r²SCAN run on Mo3GeSi5 (space group Imm2), (010) surface, 14.4 Å film finished: workfunction = 4.75 eV
LDA run on ordered Mg0.5Zn0.5Ni2 (space group F-43m, cubic), neutral point defect B_i, 24 atoms/cell finished: density of states within about 0.4 eV of the Fermi energy = 0.902 states/eV per atom
r2SCAN+rVV10 run on Mo4SSeTe6 (space group P1, triclinic), point defect Sc_Mo (site 2 of 4), 1-in-16 replacement finished: lattice constant a = 3.496 Å, unit-cell parameter b = 6.058 Å, c = 14.18 Å, mean dopant-site bond length (CN = 6) = 2.741 Å, lattice volume change on a per-atom basis = 1.262 %
HISS+SOC run on IrRhNi2 (space group I-4m2), (100) surface, 5.4 Å film (remark: doubtful: it includes the strain energy of another functional's geometry) finished: surface energy = 2.77 J/m^2
HSE06 run on silver copper thallium chloride AgCuTl2Cl6 (space group I4/mmm, tetragonal), point defect Ge_Tl, 1-in-8 replacement finished: density of states within about 0.4 eV of the Fermi energy = 0.196 states/eV per atom
PBEsol run on HfTi3C3N (space group R3m), Pb substituting for Ti (site 2 of 3), 16.7% Pb finished: density of states within about 0.4 eV of the Fermi energy = 0.278 states/eV per atom
PBEsol run on Au-Ga-Al compound Au3Ga2Al, thin film exposing the (001) face, t_film ≈ 10 Å, surface ∥ parent {001}_tet, Cu replacing the outermost Au finished: mean nearest-neighbour distance = 2.490 Å, geometric thickness (center to center of the outermost atoms) = 8.308 Å, distance from a substituted site to the nearest host atom in the film = 2.362 Å
rVV10 run on manganese platinum sulfide Mn3PtS8 (space group R-3m, rhombohedral), neutral point defect Mn_S (next to 3 Mn), 24 atoms/cell (remark: doubtful: the moment doesn't fit the electron count, so bands are partly filled on this k-mesh) finished: total spin moment m_s of the cell = 14.19 μ_B, highest spin magnetic moment among all atomic sites = 3.053 μ_B
PBEsol run on titanium vanadium carbide Ti2V2C3 (space group C2/m, monoclinic), (010) surface plane, 7.5-Å-thick slab finished: mean nearest-neighbour distance = 1.978 Å, z_max − z_min of the slab's atomic positions = 6.010 Å, minimum interatomic distance = 1.903 Å
PBEsol run on Sc3FeC4 (space group Immm), (010) surface, 6.5 Å film finished: calculated electronic band gap = 0.00 eV [experimental value: bulk Sc3FeC4 (Immm): band gap = 0 eV (a metal, no gap)]
LDA run on RhGa4Al (space group I4/mcm) finished: formation energy from the elements = -0.39 eV atom⁻¹
HSE06+D3 run on scandium indium selenide ScInSe3 (space group Cmc2_1, orthorhombic) finished: calculated electronic band gap = 1.46 eV
r²SCAN run on vanadium niobium oxide VNbO4 (space group I4_1/a, tetragonal), (001) surface plane, 5.1-Å-thick slab finished: highest spin magnetic moment among all atomic sites = 1.514 μ_B
MGGAC run on La5Ir2O12 (space group C2/m) (remark: doubtful: a missing or small moment may come from starting with too little spin, or none) finished: density of states within about 0.4 eV of the Fermi energy = 0.325 states/eV per atom
r2SCAN+rVV10 run on vanadium cobalt germanide VCo2Ge (space group I4/mmm, tetragonal) finished: magnetization M = 0.75 μ_B/atom
DD-r2SCANH run on AgCuCdSiS4 (space group I-4, tetragonal), point defect Sb_S, 1-in-16 replacement finished: calculated E_LUMO − E_HOMO = 0.000 eV
MGGAC run on GdNbO4 (space group C2/c), H substituting for O (4-fold site), 12.5% H finished: total spin moment m_s of the cell = 15 μ_B, highest spin magnetic moment among all atomic sites = 6.804 μ_B
PBEsol run on Ca2AlF8, (100) film, about 13 Å thick (on the ordered crystal's own axes), with Sr for the outermost Ca finished: workfunction = 6.74 eV
PBEsol run on Mn-Fe-Pd-Ni compound MnFePd3Ni3 (space group P4mm, tetragonal), point defect Zn_Mn, 1-in-4 replacement finished: density of states within about 0.4 eV of the Fermi energy = 0.772 states/eV per atom, spin polarisation of the electronic states near the Fermi level = -29.88 %, total spin moment m_s of the cell = 33.48 μ_B, highest spin magnetic moment among all atomic sites = 3.676 μ_B
r²SCAN run on millerite (NiS), (11-20) surface plane, 9.4-Å-thick slab finished: calculated electronic band gap = 0.00 eV [experimental value: bulk NiS (hexagonal NiAs-type, low-temperature phase, P63/mmc): band gap = 0.15 eV (single crystal, optical reflectivity)]
PBEsol run on Ti3C2O (space group C2/m, monoclinic), point defect Mo_Ti (site 1 of 2), 1-in-18 replacement finished: energy of substitution = 2.06 eV
r2SCAN+rVV10 run on GeSb2Te4 (space group R3m), Lu substituting for Sb (site 1 of 2), 1 in 8 finished: lattice constant a = 4.221 Å, c = 43.08 Å, mean dopant-site bond length (CN = 6) = 3.014 Å, lattice volume change on a per-atom basis = 0.386 %
DSH run on rubidium calcium zinc selenide Rb2CaZn2Se4 (space group C2/m, monoclinic) finished: calculated largest E_g near the Fermi energy = 3.671 eV, calculated E_LUMO − E_HOMO = 3.671 eV
r²SCAN run on Y3Au2Ga (space group P4/mmm), (110) surface, 10.0 Å film finished: surface energy = 1.08 J/m^2